| Formula | Symmetry | Case | Functional | Result | lab value |
|---|---|---|---|---|---|
| PdCoSi2 | No. 11 | +3.6% shear deformation between [100] and [010] | SevenNet-l3i5 (machine-learned potential) | strain energy Es 2.648 meV per atom; τ_shear 1.751 GPa | - |
| wurtzite aluminum nitride | - | - | DFT-PBEsol | compression modulus 201 GPa | bulk modulus = 210 GPa (wurtzite, 300 K) |
| Al4IrPt3 | No. 146 | - | DFT-PBEsol | N(E) within ~0.2 eV of EF 0.453 states/eV per atom | - |
| ScGaO3 | C2/m | - | SevenNet-0 (machine-learned potential) | formation energy -2.7 eV atom⁻¹ | - |
| GaInNAs | No. 6 | -1% uniaxial deformation along [010] | r2SCAN+rVV10 | N(E) within ~0.2 eV of EF 0.095 states/eV per atom | - |
| ordered Ta0.5Nb0.5O2 | No. 14 | -1.5% isotropic strain within the (010) plane | MACE-MPA-0 (machine-learned potential) | strain energy Es 3.805 meV per atom; average in-plane stress (tensile positive) -3.389 GPa | - |
| PbSnO2 | - | sheet, +1% uniaxial strain in its plane, at right angles to a shortest lattice vector | DFT (LDA) | valence band maximum below the vacuum level 5.0 eV | - |
| Cd2CaPSb | No. 156 | - | DFT-PBEsol | mean atomic volume 25 Å3/atom | - |
| Sb2Te3 | R-3m | - | PBE+D3(BJ) | G_VRH 25.96 GPa; Hill-averaged Young's modulus 64.35 GPa; elastic modulus C11 81.66 GPa; elastic modulus C12 20.12 GPa; elastic modulus C13 28.90 GPa; elastic modulus C33 54.51 GPa | shear modulus = 18 GPa (polycrystal, 300 K, resonant ultrasound), Young's modulus = 45 GPa (polycrystal, 300 K, resonant ultrasound) |
| ordered Sn0.5Si0.5O2 | No. 65 | at the lattice parameters of TiSiO4 | B3LYP | calculated band-gap energy 5.7 eV | - |
| Ru2PbSrO6 | No. 121 | - | DFT-PBEsol | N(E) within ~0.2 eV of EF 0.531 states/eV per atom; spin polarisation near the Fermi level -28.17 %; largest local magnetic moment (spin contribution) 0.923 μ_B | - |
| Cr3Nb2Zr3N8 | No. 6 | at the lattice parameters of Ti3Nb2Cr3N8 | DFT-PBEsol | N(E) within ~0.4 eV of EF 0.386 states/eV per atom; spin polarisation near the Fermi level 3.07 %; largest local magnetic moment (spin contribution) 1.633 μ_B | - |